orthorhombic Ni4PdPt3 (space group Pmm2, orthorhombic) / hybrid DFT (HSE06) (remark: doubtful) / cell volume per atom: 13.5 Å³ per atom
tetragonal Cu6GeSn (space group P4/mmm, tetragonal) / rMS-RPBEl / computed band gap: 0.00 eV
tiemannite (HgSe) / DFT (PBEsol) / cell volume per atom: 29.0 Å³ per atom; vs measured: volume 27.98 Å³/atom (diffraction)
monoclinic GeNi2SiTi2 (space group P21/m, monoclinic), pressure: 8 GPa / DFT (r2SCAN) / a-axis length: 6.086 Å / b: 3.627 Å / c lattice constant: 6.955 Å / mass per unit volume: 6.789 g/cm³ / avg. NN distance rNN: 2.373 Å / minimum first-shell distance around Ni: 2.257 Å
trigonal CInNbTa (space group P-3m1, trigonal) / DFT (r2SCAN) / mass per unit volume: 10.61 g/cm³ / avg. NN distance rNN: 2.395 Å / a-axis length: 3.166 Å / c lattice constant: 14.45 Å / average Ta-site bond length (3 nearest neighbors): 2.183 Å
tetragonal Mo6NbRu (space group P4/mmm, tetragonal) / PET-OMat-S (machine-learned potential) / C44: 90.66 GPa / Hill-averaged Poisson ratio: 0.319 / longitudinal sound velocity vl (polycrystalline): 6.053 km s⁻¹ / transverse sound velocity vt of the polycrystalline aggregate: 3.118 km s⁻¹ / Debye characteristic temperature from elastic data: 413.8 K
rhombohedral Hg2Pb2SSe3 (space group R3m, rhombohedral) / hybrid DFT (HSE06) / computed smallest valence-to-conduction band gap at the same k-point: 1.041 eV
tetragonal Mg7NiO8 (space group P4/mmm, tetragonal) / rigid-ion Morse (force field) / Voigt–Reuss–Hill shear modulus: 103.2 GPa / Hill-averaged Young's modulus: 258.1 GPa / C11: 303.4 GPa / C12: 106.8 GPa / C13: 106.7 GPa / C33: 303.6 GPa
tetragonal AuCuSb2Sr4 (space group P4/mmm, tetragonal) / hybrid DFT (HSE06) / computed smallest valence-to-conduction band gap at the same k-point: 0.505 eV / directionally averaged hole effective mass (harmonic mean): 0.093 m_0
MgBrI (space group P63mc), at 4 GPa / DFT (LDA) / computed smallest valence-to-conduction band gap at the same k-point: 3.309 eV
rhombohedral FH7Lu8O8 (space group R3m, rhombohedral) / DFT (r2SCAN) / cell volume per atom: 11.8 Å³ per atom
rhombohedral CMgTi2 (space group R3m, rhombohedral) / hybrid DFT (HSE06) (remark: without LO-TO splitting) / highest phonon wavenumber at q = 0 (without LO–TO splitting): 653 cm⁻¹
ScTiPd6 (space group P4/mmm) / PET-OMat-S (machine-learned potential) / cell volume per atom: 15.6 Å³ per atom
monoclinic As2NaO7Sc (space group C2, monoclinic), (001) biaxial strain, ε = +2% / HSE06+BSE / ground-state direct-exciton binding energy: 1.054 eV / excitation energy of the lowest-lying bright excitonic state: 4.677 eV / n(589 nm) with excitonic effects: 1.882
orthorhombic Au3F7Fe (space group Cmmm, orthorhombic) / DFT (PBEsol) / density of states within about 0.4 eV of the Fermi energy: 0.438 states/eV per atom / spin polarization near the Fermi level: -22.81 % / maximum local spin moment: 4.093 μ_B
monoclinic C2O4P4Se3 (space group C2/c, monoclinic) / optPBE-vdW (remark: doubtful) / conduction-band effective mass: 1.02 m_0
Ca2Sc3S6 (space group C2/m) / DFT (PBEsol) / Debye characteristic temperature from elastic data: 467.1 K
rhombohedral Rh3Ti2Y2 (space group R-3m, rhombohedral), lattice fixed to that of Y2Hf2Rh3 / DFT (r2SCAN) / density of states within about 0.2 eV of the Fermi energy: 0.545 states/eV per atom
orthorhombic F3P (space group Ama2, orthorhombic), (100) biaxial strain, ε = +0.75% / rev-vdW-DF2 / conduction-band effective mass: 2.12 m_0
HgMg3S2Te2 (space group R3m) / AK13 / conduction-band effective mass: 0.33 m_0
monoclinic Au6HfMn (space group C2/m, monoclinic) / PET-OMat-S (machine-learned potential) / cell volume per atom: 17.8 Å³ per atom
orthorhombic AgSn (space group Cmmm, orthorhombic) / PET-OMAD-S (machine-learned potential) / ΔHf: 0.08 eV per atom
orthorhombic B2MoNi (space group Pnma, orthorhombic) / DFT (PBEsol) / cell volume per atom: 9.1 Å³ per atom
Na3InCl6 (space group R-3) / WC / computed band gap: 3.43 eV